First-principles data

Task: estimate the WC result for the (100) face of Pb$_2$SSe (No. 129) (thickness t = 6.4 Å).
Answer: electron affinity χ 3.8 eV

Task: estimate the HSE06@PBE result for the (100) surface of matlockite-type BaFI (P4/nmm) (9.2 Å film).
Answer: electron affinity χ 1.3 eV

Task: estimate the GGA-PBEsol result for the (11-20) surface of HgZnO2 (P3m1) (6.7 Å film).
Answer: electron affinity χ 5.0 eV

Q: What does r²SCAN give for the (100) face of MgCdZn$_3$Se$_5$ (No. 44) (thickness t = 4.1 Å)?
A: The electron affinity χ is 3.4 eV.

Q: What does GGA-PBE give for the (100) face of Ba$_3$SrBi$_2$ (No. 71) (thickness t = 5.3 Å)?
A: The electron affinity χ is 1.9 eV.

Task: estimate the GGA-PBE result for the (110) face of HfPtS$_2$Se$_2$ (No. 44) (thickness t = 10.6 Å).
Answer: electron affinity χ 5.3 eV

Task: estimate the HSE06@PBE result for the (010) face of GaAl$_4$P$_4$As (No. 8) (thickness t = 5.9 Å).
Answer: electron affinity χ 4.8 eV

Task: estimate the PBE+D3(BJ) result for a two-dimensional structure of BiSbSeTe$_2$ (No. 160) (1-layer) (remark: doubtful).
Answer: electron affinity χ 4.3 eV

Task: estimate the HSE06 result for the (100) face of zirconium titanate (No. 31) (thickness t = 7.8 Å).
Answer: electron affinity χ 2.9 eV

Q: What does r2SCAN+rVV10 give for the (11$\bar{2}$0) face of SnGeSSe (No. 160) (thickness t = 4.0 Å)?
A: The electron affinity χ is 3.7 eV.

Task: estimate the LDA result for a sheet of WS2 (P63/mmc) (3 layers).
Answer: electron affinity χ 4.3 eV
In experiments on WS2 (R3m), the electron affinity is 3.62 eV (film, 1 layer, inverse photoemission with UPS).

Task: estimate the HSE06@PBE result for the (110) face of zinc-blende SiGe (No. 216) (H-capped slab of thickness 3.9 Å).
Answer: electron affinity χ 2.5 eV

Task: estimate the GGA-PBEsol result for the (11$\bar{2}$0) face of TiSi$_3$C$_4$ (No. 156) (thickness t = 6.3 Å).
Answer: electron affinity χ 4.0 eV

Q: What does PBE+D3(BJ) give for the (11$\bar{2}$0) face of MgCdSSe (No. 156) (thickness t = 12.5 Å)?
A: The electron affinity χ is 3.9 eV.

Task: estimate the LDA result for the (001) face of hafnium diselenide (No. 14) (thickness t = 16.2 Å).
Answer: electron affinity χ 4.8 eV

Q: What does HSE06@PBE give for the (001) face of rock-salt strontium oxide (thickness t = 13.0 Å)?
A: The electron affinity χ is 1.0 eV.
In experiments on SrO (Fm-3m), the electron affinity is 1 eV.